Calculated properties

Zr2Co2BiSb [#115], superlattice with a 1 + 1 repeat by PBEsol => volume per atom 19 A^3/atom
MgVO3 [Cmcm] by HSE06 => volume per atom 14 A^3/atom; vs lab value: MgVO3 (Cmmm): volume 13.88 Å³/atom (diffraction)
Mg2Zn3O5 [#119], biaxial ε∥ = -1%, (001) plane by PBEsol => volume per atom 12 A^3/atom
Cd2Hg2ZnTe5 [Cm] by r2SCAN => volume per atom 34 A^3/atom